In the lab, unstrained Ca2Au2Pb (P4/mbm) shows a = 8.038, c = 3.825 Å (293 K, diffraction). With r2SCAN, we obtain for Ca2Au2Pb (P4/mbm) (-1% uniaxial strain along [110]) an a of 7.994 angstrom, a c-axis lattice parameter of 3.907 angstrom, a calculated density of 9.064 g/cc, an average nearest-neighbor distance of 2.954 angstrom, a minimum first-shell distance around Au of 2.786 angstrom and a longest Au bond length in the first coordination shell of 3.177 angstrom. Calculations on YAlN2 (P3m1) with MACE-MPA-0 (machine-learned potential) yield a formation energy per atom of -1.26 eV/atom. Calculations on LiSbSe2 (I41/amd) ((100) biaxial strain, ε = -0.75%) with PET-OMat-S+D3(BJ) (machine-learned potential) yield a volume of 21.7 Å³ per atom. With PBEsol, we obtain for InNaK2As2 (Ibam) a calculated direct gap Eg,dir of 0.665 eV. Calculations on CoPtNi (Imm2) (+0.75% uniaxial strain along [100]) with vdW-DF-cx yield a net magnetic moment μ of 0.94 μB/atom. Calculations on Ni3Ti (Pm-3m) (same cell size and shape as FeNi3) with revPBE yield a ⟨vF⟩ of 2.597 10⁵ m/s and a maximum spin magnetic moment on a single atom of 0.000 μ_B. As measured, unstrained InP (F-43m) has a band gap of 1.35 eV (300 K). With PBEsol, we obtain for zinc-blende indium phosphide (F-43m) ((001) biaxial strain, ε = +2%) a calculated E_gap of 0.37 eV. Measurements on Ta (Im-3m) find a shear modulus of 70 GPa, a Young's modulus of 185.7 GPa (bcc), a C11 of 260.23 GPa (cubic, single crystal, 298 K), a C12 of 161 GPa (bcc, single crystal, 298 K) and a C44 of 82 GPa (single crystal, 300 K). Calculations on Ta (Im-3m) with MACE-MPA-0 (machine-learned potential) yield a VRH shear modulus G of 34.27 GPa, a Hill-averaged Young's modulus of 97.34 GPa, a C11 of 240.6 GPa, a C12 of 184.0 GPa and a C44 of 38.95 GPa. With TPSS, we obtain for ReMo3S8 (Pmm2) a calculated E_gap of 0.00 eV. Calculations on zinc-blende indium arsenide (+1% uniaxial strain parallel to [001]) with r2SCAN yield a ΔE vs. the undeformed cell of 0.457 meV/atom and an applied uniaxial stress (σ > 0 for tension) of 0.512 GPa. With PBEsol, we obtain for MoWGeSi3 (Amm2) (remark: doubtful) an electronic DOS in a window of about ±0.2 eV centered on the Fermi energy of 0.104 states/eV per atom. Calculations on SnZnS2 (Pm) (-1.5% biaxial strain in the (010) plane) with rev-vdW-DF2 yield a ΔE vs. the undeformed cell of 1.975 meV/atom and a mean in-plane stress σ∥ (positive = tensile) of -0.768 GPa.